Calculated properties

Within r²SCAN+U, at 300 K with vibrations, h-lutetium manganite (P63cm, no. 185) is found to have an average volume per atom of 12 Å³ per atom. Experiment gives LuMnO3 (P63cm) a volume of 11.98 Å³/atom (diffraction).

Within RPBE, orthorhombic perovskite sodium magnesium fluoride is found to have an average volume per atom of 12 Å³ per atom. Experimentally, it has a volume of 11.16 Å³/atom (100 K, diffraction).

Within HSE06, gamma-titanium aluminide (P4/mmm, no. 123) is found to have an average volume per atom of 16 Å³ per atom.

Within revPBE+D3, orthorhombic AlLa (Cmcm, no. 63) is found to have an average volume per atom of 25 Å³ per atom.

Within MACE-MPA-0 (a learned potential that was trained on PBE), at its own relaxed structure and not DFT's, rutile tin dioxide (P42/mnm, no. 136) is found to have an average volume per atom of 13 Å³ per atom. In the lab, it shows a volume of 11.91 Å³/atom (diffraction).

Within rVV10, rock-salt lanthanum monotelluride is found to have an average volume per atom of 35 Å³ per atom. When LaTe (Fm-3m) is measured, the volume is 33.32 Å³/atom (diffraction).

monoclinic K2S5Sn2 (C2/c, no. 15) was studied in PBE, where its average volume per atom equals 28 Å³ per atom.

Within BLYP, triclinic O11Pb2Se2V2 (P-1, no. 2) is found to have an average volume per atom of 16 Å³ per atom. Experiment gives O11Pb2Se2V2 (P-1) a volume of 14.04 Å³/atom (293 K, diffraction).

Within PET-MAD (a learned potential that was trained on r²SCAN), at its own relaxed structure and not DFT's, orthorhombic LaPt (Cmcm, no. 63) is found to have an average volume per atom of 25 Å³ per atom.

Within revTPSS, B33 NiZr (Cmcm, no. 63) is found to have an average volume per atom of 16 Å³ per atom. When NiZr (Cmcm) is measured, the volume is 16.65 Å³/atom (diffraction).

Within r²SCAN+rVV10, Cs2Hg3I8 (Cm) is found to have an average volume per atom of 45 Å³ per atom. As measured, it has a volume of 45.23 Å³/atom (294 K, diffraction).

Within r²SCAN+rVV10, monoclinic AgIn3K2Se6 (C2/c, no. 15) is found to have an average volume per atom of 30 Å³ per atom. When it is measured, the volume is 29.69 Å³/atom (293 K, diffraction).

Within r²SCAN0, TiP-type molybdenum monocarbide is found to have an average volume per atom of 10 Å³ per atom.

tetragonal erbium orthovanadate (ErVO4) (I41/amd, no. 141) was studied in revPBE, where its average volume per atom equals 14 Å³ per atom. Measurements on it find a volume of 13.17 Å³/atom (diffraction).

Within vdW-DF-cx, rhombohedral PtTe (R-3m, no. 166) is found to have an average volume per atom of 23 Å³ per atom. In the lab, it shows a volume of 22.65 Å³/atom (diffraction).

Within BEEF-vdW, orthoferrite SmFeO3 (Pnma, no. 62) is found to have an average volume per atom of 12 Å³ per atom. In experiments on SmFeO3 (Pnma), the volume is 11.63 Å³/atom (diffraction).